1. Rb2MgCl2Br2(100) surface (I4/mmm), slab thickness = 5.0 Å: r2SCAN meta-GGA surface energy γ 0.2 J/m^2
2. Sr2MgNiIn6 intermetallic (P-3m1): GGA-PBEsol computed electronic band gap 0.0 eV
3. In5Ge (indium germanide), (010) slab, ≈8 Å thick, In → Al substitution at the outermost In sites: DFT-LDA mean density of states in a window of roughly ±0.2 eV centred on E_F 0.494 states/eV per atom
4. W3Pd13 intermetallic (Amm2), Hf substitutional on W (HfW) (next to 11 Pd and 1 W), 1 in every 6 substituted: GGA-PBEsol mean density of states in a window of roughly ±0.4 eV centred on E_F 0.733 states/eV per atom
5. La2ZnO2 (lanthanum zinc oxide) (I4/mmm): r2SCAN meta-GGA a 4.148 Å, lattice parameter c 12.77 Å
6. La2SnGe2 (lanthanum tin germanide) (P4/mbm), Sb substitutional on Sn (SbSn), 1 in every 6 substituted: rMS-RPBEl mean density of states in a window of roughly ±0.4 eV centred on E_F 0.454 states/eV per atom
7. Ca3GeN3 (R-3): DD-r2SCANH computed electronic band gap 1.5 eV
8. Mg2SSe (Pmmn): r2SCAN meta-GGA atomic volume 19 Å3/atom
9. wurtzite-stannite MgCu2SiS4, Be substitutional on Si (BeSi), 1 in every 4 substituted: r2SCAN meta-GGA a 7.462 Å, b-axis length 6.422 Å, lattice parameter c 6.181 Å, average of the 4 shortest interatomic distances from the doping site 2.106 Å, relative change in mean atomic volume -0.642 %
10. Pt4NiPd3Au4Ga4 (I4mm): HSE06 hybrid DFT mean density of states in a window of roughly ±0.4 eV centred on E_F 0.221 states/eV per atom, mixing enthalpy with respect to P4mm PtPdAuGa and P4mm PtNiAuGa 9.604 meV/atom
11. TiIrZn2 intermetallic (P2_1/m), (001) surface, slab thickness = 10.0 Å: DFT-LDA mean density of states in a window of roughly ±0.2 eV centred on E_F 0.500 states/eV per atom
12. Pt3Ni4Ge4 (P3m1), Pd substituting for Pt (14-fold site), 1 in 9: HSE06 hybrid DFT mean density of states in a window of roughly ±0.4 eV centred on E_F 0.309 states/eV per atom
13. TaMo4S10 (tantalum molybdenum sulfide) (Cm), ultrathin sheet, 2-layer-thick film: SG4 work function Φ 5.7 eV
14. Ga4SnSb2Se (I-42m), S substitutional on Sb (SSb), 1 in every 8 substituted: MS0 (remark: doubtful: it includes the strain energy of another functional's geometry) substitution energy E_sub -0.1 eV
15. cubic ZnTe, Ni substitutional on Zn (NiZn), 1 in every 27 substituted: r2SCAN meta-GGA net magnetic moment of the simulation cell (spin only) 2 μ_B, maximum spin magnetic moment on a single atom 1.149 μ_B
16. MgZn2O3 (magnesium zinc oxide) (I-4m2), neutral Mg-site vacancy (VMg), calculated in a cell of 30 atoms: GGA-PBEsol computed largest eigenvalue gap in the neighborhood of the Fermi level 1.473 eV, computed energy separation between the highest filled and lowest empty states 0.000 eV; vs experiment: MgZn2O3 (alloy, P63mc): band gap 3.99 eV (film, optical transmission)